V4Fe3Co3Al2 in I4/mmm | MACE-MPA-0 (machine-learned potential) | Voigt–Reuss–Hill shear modulus: 63.69 GPa | VRH Young's modulus: 170.1 GPa | maximum zone-centre phonon frequency ω_max of the modelled cell: 364.4 cm-1 | polycrystalline Poisson's ratio ν (Hill average): 0.336 | longitudinal wave velocity of the polycrystalline aggregate: 6.037 km s⁻¹ | polycrystalline transverse sound velocity: 3.003 km s⁻¹
Ge in Cmcm | PBEsol | Voigt–Reuss–Hill shear modulus: 37.78 GPa | VRH Young's modulus: 93.43 GPa | polycrystalline Poisson's ratio ν (Hill average): 0.236 | calculated Vickers hardness (empirical relation): 5.705 GPa | longitudinal wave velocity of the polycrystalline aggregate: 4.722 km s⁻¹ | polycrystalline transverse sound velocity: 2.774 km s⁻¹ [expt.: Ge (Fd-3m): Young's modulus = 138 GPa, Knoop hardness = 7.65 GPa, longitudinal speed of sound = 5.41 km/s, transverse speed of sound = 3.1 km/s (293 K); Ge (cubic, Fd-3m): Poisson's ratio = 0.278; Ge (diamond cubic, Fd-3m): shear modulus = 52 GPa (300 K, square root of c44(c11-c12)/2 from single-crystal constants)]
Ni2CuAg5 in P2/m | EAM (force field) | Voigt–Reuss–Hill shear modulus: 38.08 GPa | VRH Young's modulus: 103.1 GPa | maximum zone-centre phonon frequency ω_max of the modelled cell: 221.8 cm-1 | ΔE_mix vs. R-3m NiCu3 and R-3m NiAg3: 30.60 meV/atom | polycrystalline Poisson's ratio ν (Hill average): 0.354 | longitudinal wave velocity of the polycrystalline aggregate: 4.156 km s⁻¹
CuHg2GaSeS3 in P1 | PET-OMAD-S (machine-learned potential) | Voigt–Reuss–Hill shear modulus: 21.33 GPa | VRH Young's modulus: 57.72 GPa | maximum zone-centre phonon frequency ω_max of the modelled cell: 327.2 cm-1 | ΔE_mix vs. I-4 CuHg2GaSe4 and I-4 CuHg2GaS4: 2.259 meV/atom | polycrystalline Poisson's ratio ν (Hill average): 0.353 | longitudinal wave velocity of the polycrystalline aggregate: 3.766 km s⁻¹